Computed values

crystal & symmetry & case & experiment & theory & remark & highest zone-center phonon frequency [cm-1] \\
\hline
CaMg$_{2}$N$_{2}$ (calcium magnesium nitride) & P$\bar{3}$m1, trigonal & - & - & PET-OMAD-S (machine-learned potential) & without LO-TO splitting & 502 \\
B2 W$_{0.5}$Mo$_{0.5}$ & Pm$\bar{3}$m, cubic & - & - & GGA-PBEsol & without LO-TO splitting & 187 \\
rocksalt scandium monosulfide & - & +3% biaxial strain in the (111) plane & - & PET-MAD-S 1.6 (machine-learned potential) & without LO-TO splitting & 305 \\
InB$_{3}$P$_{4}$ & P$\bar{4}$m2, tetragonal & - & - & GFN1-xTB (tight binding) & without LO-TO splitting & 706 \\
NiIr$_{3}$ & P4/mmm, tetragonal & - & - & PET-OMat-S (machine-learned potential) & without LO-TO splitting & 243 \\
2H-silicon carbide & P6$_{3}$mc, hexagonal & at 3 GPa & SiC (3-layer polytype, F-43m) at ambient pressure: highest zone-centre phonon = 795 cm⁻¹ (Raman) & GFN1-xTB (tight binding) & without LO-TO splitting & 728 \\
Ti$_{2}$CO & R$\bar{3}$m, rhombohedral & - & - & MACE-MPA-0 (machine-learned potential) & without LO-TO splitting & 556 \\
NiCuAl$_{3}$ & P3m1, trigonal & - & - & SevenNet-0 (machine-learned potential) & without LO-TO splitting & 325 \\
Mg$_{2}$Si (magnesium silicide) & Fm$\bar{3}$m, cubic & -2.25% biaxial strain in the (001) plane, other dimensions held & unstrained Mg2Si (Fm-3m): highest zone-centre phonon = 266.9 cm⁻¹ (300 K, infrared-active TO mode) & r²SCAN & without LO-TO splitting & 311 \\
wurtzite ZnS & P63mc & +2% biaxial strain in the (0001) plane & unstrained ZnS (F-43m): highest zone-centre phonon = 277 cm⁻¹ (Raman scattering at room temperature) & GGA-PBEsol & without LO-TO splitting & 332 \\
Ca2PbN2 & I4/mmm & - & - & GGA-PBEsol & without LO-TO splitting & 512 \\
SrMg$_{2}$Sb$_{2}$ & P$\bar{3}$m1, trigonal & - & - & GGA-PBEsol & without LO-TO splitting & 238 \\
Ga$_{2}$AlP$_{2}$As & Cm, monoclinic & - & - & PET-OMat-S+D3(BJ) (machine-learned potential) & without LO-TO splitting & 438 \\
Zr$_{3}$CN$_{2}$ & I4/mmm, tetragonal & - & - & GGA-PBEsol & without LO-TO splitting & 556 \\
Sb2Al2P3As & P3m1 & - & - & GGA-PBEsol & without LO-TO splitting & 431 \\
delafossite CuAlO2 & R-3m & - & highest zone-centre phonon = 767 cm⁻¹ (delafossite, powder, Raman spectroscopy) & GGA-PBEsol & without LO-TO splitting & 754 \\
alpha-zirconium & - & - & - & GGA-PBEsol & without LO-TO splitting & 159 \\
β-cristobalite silica & I$\bar{4}$2d, tetragonal & - & SiO2 (rutile (stishovite), P42/mnm): highest zone-centre phonon = 967 cm⁻¹ (Raman scattering) & GGA-PBEsol & without LO-TO splitting & 1110 \\
ordered Cd$_{0.5}$Zn$_{0.5}$S & P$\bar{4}$m2, tetragonal & -2.4% biaxial strain in the (001) plane & - & GGA-PBEsol & without LO-TO splitting & 318 \\
Al$_{2}$BAs$_{3}$ & I$\bar{4}$m2, tetragonal & - & - & GGA-PBEsol & without LO-TO splitting & 582 \\
NbGe$_{3}$ & I4/mmm, tetragonal & - & - & GGA-PBEsol & without LO-TO splitting & 189 \\
γ-TiAl & P4/mmm & at 10 GPa & - & LDA & without LO-TO splitting & 362 \\
GaAs (gallium arsenide) & - & at 1 GPa & GaAs (F-43m) at ambient pressure: highest zone-centre phonon = 269.1 cm⁻¹ (polycrystal, 295 K, micro-Raman) & GGA-PBEsol & without LO-TO splitting & 272 \\
Ge (germanium) & - & - & highest zone-centre phonon = 301 cm⁻¹ (Raman spectroscopy) & GGA-PBEsol & without LO-TO splitting & 286 \\
YNi$_{2}$Si$_{2}$ & I4/mmm, tetragonal & - & - & PET-OMAD-S (machine-learned potential) & without LO-TO splitting & 381 \\
D022 titanium trialuminide & - & +1.5% biaxial strain in the (001) plane, other dimensions held & - & GGA-PBE & without LO-TO splitting & 322 \\
LiCd2P2 & I4/mmm & - & - & GGA-PBEsol & without LO-TO splitting & 261 \\
PtCu$_{3}$ & Pm$\bar{3}$m, cubic & +1.5% biaxial strain in the (111) plane & - & GGA-PBE & without LO-TO splitting & 217 \\
B2 IrAl & - & at 2.5 GPa & - & GGA-PBEsol & without LO-TO splitting & 301 \\
Ga$_{2}$AlPSb$_{2}$ & I$\bar{4}$m2, tetragonal & - & - & PET-OMat-S (machine-learned potential) & without LO-TO splitting & 340 \\
MgZn$_{2}$Se$_{3}$ & I$\bar{4}$m2, tetragonal & - & - & PET-OMat-S (machine-learned potential) & without LO-TO splitting & 311 \\
pyrite FeS2 & Pa-3 & at 20 GPa & FeS2 (pyrite, cubic, Pa-3) at ambient pressure: highest zone-centre phonon = 430 cm⁻¹ (single crystal, 300 K, micro-Raman) & GGA-PBEsol & without LO-TO splitting & 501 \\